| Compound | Space group | System | expt. | Functional | Computed band gap [eV] |
|---|---|---|---|---|---|
| zinc-blende BeS | F-43m | - | band gap = 5.5 eV | RS-DDH | 4.4 |
| Ga2PSb | Pmc21 | - | - | DFT (PBEsol) | 0.2 |
| epsilon-Fe₃Ge | - | - | - | r2SCAN+SOC | 0.0 |
| trigonal MnS₂ | P3̄m1 | +3.6% biaxial strain in the (0001) plane | unstrained MnS2 (Pa-3): band gap = 2.0 eV (approximate value quoted from Zhou et al.) | r2SCAN+rVV10 | 0.0 |
| tetragonal GdAgOSe | P4/nmm | +1.5% biaxial strain in the (001) plane | - | PBEsol+SOC | 0.8 |
| CO2 | R-3c | at 2 GPa | - | rVV10 | 6.4 |
| CaPtO3 | Cmcm | - | - | GLLB-SC | 2.3 |
| tetragonal Pt₅CuP | P4/mmm | +2.4% uniaxial strain along [100] | - | WC | 0.0 |